Computed values

Calculations on cadmium mercury zinc selenide (Cd2Hg2ZnSe5) [Cm] ((001) plane strained biaxially by -0.75%) with PET-OMAD-S (machine-learned potential) yield a volume of 26.9 Å³/atom.

With GGA-PBEsol, we obtain for Al3In2La3MgY3 [Imm2] a volume of 26.1 Å³/atom.

Calculations on BiClO2Sn [I4mm] with LDA yield a volume of 18.0 Å³/atom.

Calculations on titanium(IV) oxide [C2/m] with r²SCAN+SOC yield a volume of 11.7 Å³/atom. Experimentally, TiO2 (P42/mnm) has a volume of 10.38 Å³/atom (diffraction).

With GGA-PBEsol, we obtain for intermetallic V3Ru [Pm-3n] a volume of 13.1 Å³/atom.

With rev-vdW-DF2, we obtain for intermetallic Mg2ScAg [F-43m] a volume of 20.3 Å³/atom.

Calculations on GeSbTe3 [P21/m] with LDA yield a volume of 28.2 Å³/atom.

Calculations on Na2S2ScSe2Y [P2/m] with optPBE-vdW yield a volume of 23.2 Å³/atom.

Calculations on Br4Cs2I2Te [I4/mmm] with optPBE-vdW yield a volume of 41.1 Å³/atom.

With HISS, we obtain for B11 CuTi a volume of 14.1 Å³/atom. Experimentally, it has a volume of 14.22 Å³/atom (diffraction).

Calculations on Al4As4InSb [Imm2] with GGA-PBEsol yield a volume of 25.0 Å³/atom.

Calculations on CsK2Nb3O9 [P3m1] with GGA-PBEsol yield a volume of 13.4 Å³/atom.

With HISS, we obtain for fluorite-type nickel disilicide ((110) plane strained biaxially by +0.75%) a volume of 12.8 Å³/atom. Experiment gives unstrained NiSi2 (Fm-3m) a volume of 13.17 Å³/atom (diffraction).

With PBEsol+D3(BJ), we obtain for CsRbNa2BrCl3 [Cm] a volume of 29.3 Å³/atom.

With r²SCAN+rVV10, we obtain for Br2Cl4Li2Re [P-1] (remark: not the ground state) a volume of 22.8 Å³/atom.

With HSE, we obtain for intermetallic Y3AuCu2 [P4/mmm] a volume of 22.0 Å³/atom.